With SevenNet-l3i5 (machine-learned potential), we obtain for ScBi2O4Cl [P4/mmm] a volume of 16.4 Å³ per atom.

Experimentally, TaNi2 (I4/mmm) has a volume of 13.11 Å³/atom (diffraction). Calculations on TaNi$_{2}$ [Fd$\bar{3}$m, no. 227] with mBEEF yield a volume of 12.3 Å³ per atom.

Experimentally, BaPuO3 (Pnma) has a volume of 16.84 Å³/atom (diffraction). Calculations on BaPuO$_{3}$ [Pm$\bar{3}$m, no. 221] with r2SCAN yield a volume of 16.9 Å³ per atom.

With SevenNet-0 (machine-learned potential), we obtain for MnPt$_{4}$Co$_{5}$ [P4/m, no. 83] a volume of 13.0 Å³ per atom.

With PET-OMat-S (machine-learned potential), we obtain for W$_{2}$Rh$_{2}$CoAl$_{5}$ [P$\bar{1}$, no. 2] (chemically ordered, P$\bar{1}$) a volume of 14.1 Å³ per atom.

With HSE06, we obtain for BiInF$_{6}$ [P3, no. 143] (remark: doubtful: it relaxed to a cell whose proportions differ from the given one's by over 8%) a volume of 19.2 Å³ per atom.

Calculations on Sn2Pb2SSe3 [P3m1] with PBEsol yield a volume of 33.0 Å³ per atom.

With PBEsol, we obtain for Sn$_{4}$Si$_{2}$TeSe [P$\bar{6}$m2, no. 187] a volume of 24.4 Å³ per atom.

With HSEsol+SOC, we obtain for Au$_{4}$Ag$_{2}$Sn$_{3}$ [C2/m, no. 12] a volume of 19.4 Å³ per atom.

Calculations on Sc4SnTe3 [Pm-3m] with GAM yield a volume of 26.2 Å³ per atom.

Calculations on CsCl-type CoSi [Pm-3m] (spins alternating (001) planes) with PBEsol yield a volume of 10.5 Å³ per atom.

With BEEF-vdW, we obtain for AgCu$_{6}$ [R$\bar{3}$m, no. 166] a volume of 13.3 Å³ per atom.

Calculations on Sc$_{4}$GaSeS$_{2}$ [P2/m, no. 10] with PBEsol yield a volume of 18.4 Å³ per atom.

In the lab, PdSn4 (Ccce) shows a volume of 23.55 Å³/atom (diffraction). With r2SCAN, we obtain for PdSn$_{4}$ [Ccce, no. 68] a volume of 24.2 Å³ per atom.

In experiments on C4H5F3O3 (P-1) at ambient pressure, the volume is 9.98 Å³/atom (100 K, diffraction). With rVV10, we obtain for C4H5F3O3 [P-1] (at 4.5 GPa) a volume of 8.1 Å³ per atom.

Calculations on MgTi$_{2}$O$_{4}$ [Cmcm, no. 63] (+1.5% equibiaxial strain in (001)) with PET-OMAD-S (machine-learned potential) yield a volume of 9.8 Å³ per atom.

With PBEsol, we obtain for Fe$_{2}$AsI [R3m, no. 160] a volume of 20.1 Å³ per atom.

With PBEsol, we obtain for Ni3Pd2Cu [P-3m1] (at 3 GPa) a volume of 12.0 Å³ per atom.

Calculations on Zr$_{2}$Pt$_{3}$S$_{3}$Se$_{7}$ [P3m1, no. 156] with rev-vdW-DF2 yield a volume of 21.7 Å³ per atom.

With PBEsol, we obtain for Nb$_{2}$WCo$_{5}$Ni$_{4}$ [Pmm2, no. 25] a volume of 11.6 Å³ per atom.

In experiments on MoS2 (R3m) at ambient pressure, the volume is 17.68 Å³/atom (diffraction). With r2SCAN+rVV10, we obtain for MoS$_{2}$ [Pa$\bar{3}$, no. 205] (at 2 GPa) a volume of 17.4 Å³ per atom.

In the lab, ScCuO2 (P63/mmc) shows a volume of 12.77 Å³/atom (50 K, diffraction). With PET-OMat-S (machine-learned potential), we obtain for 2H-ScCuO2 [P63/mmc] a volume of 13.1 Å³ per atom.

With PET-OMAD-S (machine-learned potential), we obtain for Pt3Ag7 [C2/m] (+1.5% biaxial strain in the (001) plane) a volume of 16.2 Å³ per atom.

Calculations on Cs$_{3}$K$_{2}$AuSb$_{2}$ [R$\bar{3}$m, no. 166] with r2SCAN yield a volume of 41.5 Å³ per atom.

With PBEsol, we obtain for Sc$_{3}$Te$_{2}$S$_{2}$ [C2/m, no. 12] a volume of 23.9 Å³ per atom.

With HSE06, we obtain for LaPdZn [Pnma, no. 62] (+2% axial strain in the [001] direction) a volume of 22.0 Å³ per atom.

With AM05, we obtain for Rb$_{3}$TcH$_{6}$ [Fm$\bar{3}$m, no. 225] a volume of 17.7 Å³ per atom.

Calculations on PtPd$_{2}$Zn$_{6}$ [C2/m, no. 12] with PBEsol yield a volume of 13.8 Å³ per atom.

Experiment gives Sn (Fd-3m) a volume of 34.19 Å³/atom (diffraction). Calculations on alpha-Sn [Fd-3m] with SCAN yield a volume of 35.2 Å³ per atom.

With r2SCAN, we obtain for Pb$_{2}$CrWO$_{6}$ [Fm$\bar{3}$m, no. 225] (-0.8% axial strain in the [110] direction) a volume of 12.3 Å³ per atom.

With r2SCAN+SOC, we obtain for A15 Nb$_{3}$Al [Pm$\bar{3}$n, no. 223] (at 1.5 GPa) a volume of 17.3 Å³ per atom.

Calculations on ZnGaAlS$_{4}$ [I$\bar{4}$, no. 82] with LDA yield a volume of 19.7 Å³ per atom.